Computed values

When In3AlN2P2 (Cmm2) is calculated with r2SCAN meta-GGA, the mean atomic volume is 18.7 Å³ per atom. When SnOS (P213) (+1% uniaxial strain along [110]) is calculated with DFT-LDA, the mean atomic volume is 15.3 Å³ per atom. When HgZnSe2 (P3m1, no. 156) is calculated with PBEsol+U, the mean atomic volume is 25.6 Å³ per atom. We ran rigid-ion Morse (force field) on BaSrZr2O6 (Amm2, no. 38) (+1.5% biaxial strain parallel to (001)) (remark: doubtful) and found that its mean atomic volume is 14.9 Å³ per atom. When In3Al3N5P (P3m1) is calculated with PET-MAD-S 1.6 (machine-learned potential), the mean atomic volume is 14.3 Å³ per atom. We ran DFT (PBEsol) on SrHfCu10 (P6/mmm, no. 191) (-0.75% biaxial strain parallel to (10-10)) and found that its mean atomic volume is 14.1 Å³ per atom. We ran RPBE on AgInTe2 (P3m1, no. 156) and found that its mean atomic volume is 37.1 Å³ per atom. In the lab, AgInTe2 (I-42d) shows a volume of 33.02 Å³/atom (diffraction). When Mg2AlNbO6 (R3, no. 146) (R3-ordered, unlike-pair fraction 46%) is calculated with DFT (PBE), the mean atomic volume is 10.5 Å³ per atom. When GaAl2Sb3 (Cc, no. 9) is calculated with SevenNet-l3i5+D3(BJ) (machine-learned potential), the mean atomic volume is 28.8 Å³ per atom. When lautite (CuAsS) (Pnma) is calculated with r2SCAN meta-GGA, the mean atomic volume is 19.3 Å³ per atom. In experiments on it, the volume is 19.35 Å³/atom (298 K, diffraction). When Hf3Zr3N4 (C2/m, no. 12) is calculated with DFT (PBE), the mean atomic volume is 14.3 Å³ per atom. When ZrGe (Cmcm, no. 63) is calculated with DFT (PBEsol), the mean atomic volume is 20.8 Å³ per atom. When Cd2ZnS2Se (Imm2) is calculated with DFT (PBEsol), the mean atomic volume is 23.9 Å³ per atom. When YBa2Cu3O7 (Pmmm, no. 47) (uniaxially strained by +1% along [100]) is calculated with DFT (PBEsol), the mean atomic volume is 13.1 Å³ per atom. Measurements on unstrained YBa2Cu3O7 (Pmmm) find a volume of 13.24 Å³/atom (diffraction). We ran DFT-LDA on LuSi2NbO8 (I-4m2, no. 119) and found that its mean atomic volume is 10.6 Å³ per atom. We ran DFT-LDA on WMoO4 (Cm, no. 8) (at a pressure of 1.5 GPa) and found that its mean atomic volume is 10.6 Å³ per atom. We ran MACE-MPA-0 (machine-learned potential) on SiSn (Amm2, no. 38) and found that its mean atomic volume is 27.5 Å³ per atom. We ran PET-OMat-S (machine-learned potential) on MgCd4Se5 (I-4m2, no. 119) and found that its mean atomic volume is 29.3 Å³ per atom. When LiCu2H6 (P321) is calculated with PET-OMat-S (machine-learned potential), the mean atomic volume is 7.1 Å³ per atom. We ran r2SCAN meta-GGA on SnSi7 (P-43m, no. 215) (+1% biaxial strain parallel to (001)) and found that its mean atomic volume is 22.0 Å³ per atom. When SiSe2 (P3121) (+0.5% biaxial strain in the (0001) plane) is calculated with DFT (PBEsol), the mean atomic volume is 24.9 Å³ per atom. When unstrained SiSe2 (Ibam) is measured, the volume is 28.25 Å³/atom (diffraction). We ran optB88-vdW on In (R-3m, no. 166) and found that its mean atomic volume is 28.5 Å³ per atom. In the lab, In (I4/mmm) shows a volume of 26.02 Å³/atom (diffraction). We ran r²SCAN+rVV10 on MoWS3Se (Pm, no. 6) and found that its mean atomic volume is 18.7 Å³ per atom. When brookite (TiO2) is calculated with rigid-ion Morse (force field), the mean atomic volume is 10.8 Å³ per atom. When it is measured, the volume is 10.72 Å³/atom (diffraction). We ran PW91 on LaAlO3 (P3m1, no. 156) and found that its mean atomic volume is 13.7 Å³ per atom. Experiment gives LaAlO3 (Pm-3m) a volume of 11.08 Å³/atom (diffraction). When Hg4S3Se (Pm, no. 6) is calculated with PET-OMAD-S (machine-learned potential), the mean atomic volume is 26.2 Å³ per atom. When hcp Tl (at a pressure of 4.5 GPa) is calculated with r2SCAN meta-GGA, the mean atomic volume is 27.1 Å³ per atom. Experimentally, Tl (P63/mmc) at ambient pressure has a volume of 28.04 Å³/atom (5 K, diffraction). When LaNiGeSi (Pnma) is calculated with DFT (PBE), the mean atomic volume is 19.0 Å³ per atom. We ran r2SCAN meta-GGA on Ge5SeTe4 (I4/mmm, no. 139) and found that its mean atomic volume is 25.7 Å³ per atom. We ran DFT (PBE) on Ni2Ge (Pnma) (-2.25% biaxial strain in the (001) plane) and found that its mean atomic volume is 11.8 Å³ per atom. We ran PET-OMat-S (machine-learned potential) on C (R-3) (at 2.5 GPa) and found that its mean atomic volume is 5.6 Å³ per atom. As measured, C (Fd-3m) at ambient pressure has a volume of 5.67 Å³/atom (313 K, diffraction). When Li2PdH2 (I4/mmm, no. 139) is calculated with SevenNet-0 (machine-learned potential), the mean atomic volume is 10.0 Å³ per atom.